Computed values

According to MACE-MPA-0+D3(BJ) (machine-learned potential), ordered CdTe0.25S0.25Se0.5 (Cm, monoclinic) has a ΔHf of -0.53 eV atom⁻¹.
According to PBE+D3(BJ), In6Se5S (Cm) has an average distance from Se to its 3 nearest neighbors of 2.707 Å.
At the HSE06 level, the (11-20) surface of ordered AlAs0.5Sb0.5 (R3m, rhombohedral) (10.6 Å thick) shows a conduction band minimum below the vacuum level of 4.26 eV.
According to r2SCAN+rVV10, a sheet of SbScSeTe2 (R3m, rhombohedral) (layer count 1) (remark: doubtful) has an E_vac − E_VBM of 4.53 eV.
According to HSE06@PBE, La5O9Y (Cm, monoclinic) has a calculated maximum gap around the Fermi energy of 5.744 eV and a calculated energy gap between occupied and unoccupied states of 5.744 eV.
According to PBE, a neutral N interstitial (N_{i}) in N3NbV2 (P-6m2, hexagonal) (calculated in a cell of 24 atoms) has a maximum host-atom displacement of 0.631 Å.
According to HSE06@PBE, a sheet of BN (P-6m2, hexagonal) (3 ML) has a calculated band-gap energy of 5.77 eV. Measurements on BN (P-6m2) find an optical gap of 5.83 eV (film, 1 layer, UV-vis absorption).
At the PBE level, the (11-20) surface of CY2 electride (R-3m, rhombohedral) (7.2 Å thick) shows an average distance from each atom to its closest neighbor of 2.291 Å, a vertical distance between the film's topmost and bottommost nuclei of 5.374 Å and a shortest interatomic distance d_min of 2.285 Å.
According to LDA, the (11-20) surface of PbS2Sn (R-3m, rhombohedral) (8.4 Å thick) (remark: doubtful: it includes the strain energy of another functional's geometry) has a surface energy of 0.39 J/m2.
According to LDA, the (110) surface of Fe2Ni (Cmme, orthorhombic) (3.5 Å thick) (remark: doubtful: it includes the strain energy of another functional's geometry) has a surface energy of 3.31 J/m2.
According to LDA, ordered In0.4Al0.6As0.8Sb0.2 (R3m, rhombohedral) (remark: doubtful: the gap is so narrow that the bands may be inverted) has an electron band mass of 0.04 m0.
At the PBEsol level, a Ni substitutional on Fe (NiFe) (site 2 of 2) in Fe6PdPt (P4/mmm, tetragonal) (1 in every 24 substituted) shows a ΔE_sub of -0.42 eV.